Computed values

MnSb2Se4 (P-1), neutral Se vacancy (site 4 of 4), 28-atom cell / DFT-LDA (remark: not the ground state) / density of states within about 0.4 eV of the Fermi energy 0.194 states/eV per atom / net spin magnetic moment per cell 19.72 μ_B / largest on-site spin moment 4.617 μ_B
In₂Ga₂AsPSb₂ (No. 8) / PET-MAD-S 1.6 (machine-learned potential) / Hill-averaged shear modulus G_H 26.97 GPa / Young's modulus (Voigt–Reuss–Hill average) 69.04 GPa / highest zone-center phonon frequency of the computed cell 306.4 cm-1 / mixing energy relative to InGaAsSb and InGaPSb in the Cm structure 9.056 meV atom⁻¹ / polycrystalline Poisson's ratio ν (Hill average) 0.280 / hardness (Vickers, empirical estimate) 4.073 GPa
tantalum pentoxide (Ta₂O₅) (No. 65), (010) facet, 6.5 Å slab / r²SCAN+D3(BJ)-ATM / EA 3.47 eV; vs expt.: Ta2O5 (phase not stated): electron affinity 3.3 eV
Ga₂AlN₃ (No. 186), neutral vacancy on the Ga sublattice (site 2 of 2), supercell size: 48 atoms / HSE06+D3(BJ) (remark: doubtful) / calculated largest E_g near the Fermi energy 1.188 eV; vs expt.: Ga2AlN3 (alloy, P63mc): band gap 4.09 eV (film, photoluminescence peak)
SnSiO₄ (No. 141), neutral vacancy on the Si sublattice, supercell size: 36 atoms / GGA-PBE / net spin magnetic moment per cell 4 μ_B / largest on-site spin moment 0.696 μ_B
Zn₃CdCl₈ (No. 166), neutral vacancy on the Cl sublattice (next to 1 Cd and 2 Zn), 24-atom cell, chemical potentials of the pure elements / r²SCAN+D3(BJ) / defect formation enthalpy ΔH_f 3.62 eV
ScAgO₂ (No. 194), Mg-on-Ag substitution, 12.5% Mg-doped / revPBE (remark: doubtful: a missing or small moment may come from starting with too little spin, or none) / net spin magnetic moment per cell 0.000 μ_B / largest on-site spin moment 0.000 μ_B
WCo2Ni2Si7 (R3m), Ga substituting for Si (next to 1 Co, 3 Ni, 3 Si and 3 W), 14.3% Ga / GGA-PBE / density of states within about 0.4 eV of the Fermi energy 0.270 states/eV per atom